r²SCAN+rVV10 run on tetragonal thallium indium selenide (space group I4/mcm) finished: crystallographic density D_x = 7.11 g cm⁻³, decomposition energy ΔE_d (compound minus competing phases) = -41 meV per atom, atomization energy per atom = 3.27 eV per atom [lab value: density = 7.18 g/cm³ (tetragonal, single crystal, 293 K)]
optB86b-vdW run on Pb₂As (space group P-3m1) finished: crystallographic density D_x = 9.66 g cm⁻³, electronic density of states at the Fermi level N(E_F) = 0.52 per eV per atom
hybrid DFT (HSE06) run on KSc(CN2)2 (space group Pbcn) finished: calculated bandgap energy = 4.61 eV
DFT (r2SCAN) run on Li₂Pb₂O₅ (space group C2/m), non-spin-polarized finished: crystallographic density D_x = 7.18 g cm⁻³, atomization energy per atom = 3.91 eV per atom
hybrid DFT (HSE06) run on K₂HgSnTe₄ (space group I-4) finished: calculated smallest direct band-gap energy E_g,dir = 1.48 eV
r²SCAN+rVV10 run on LiZr₄S₇ (space group R3m) finished: volume per atom = 20.2 Å^3/atom
DFT (r2SCAN) run on AlSi₄C₄N (space group R3m), temperature: 300 finished: lattice thermal conductivity along the c axis at 300 K (BTE, r2SCAN) = 189.93 W m⁻¹ K⁻¹
r²SCAN+U run on ilmenite NiTiO3 (space group R-3) finished: volume per atom = 10.1 Å^3/atom [lab value: volume = 10.08 Å³/atom (diffraction)]
DFT (r2SCAN) run on TaCu₃Po₄ (space group P-43m), temperature: 300 finished: lattice thermal conductivity along the c axis at 300 K (BTE, r2SCAN) = 3.06 W m⁻¹ K⁻¹
Ziman's formula (on r²SCAN's electron-phonon coupling, with PBEsol's spin-orbit correction) run on TaBe₃ (space group R-3m), spin-orbit: if heavy finished: d ln ρ_e-ph/dT at T = 300 K (r2SCAN, SOC-corrected where applicable) = 0.470 % per K
r²SCAN+rVV10 run on SiCF₈(411) (space group P-43m) finished: surface energy = 0.08 J/m²
linear response in r²SCAN run on Ti₃B₂N₂ (space group R-3m) finished: λ_ep = 0.49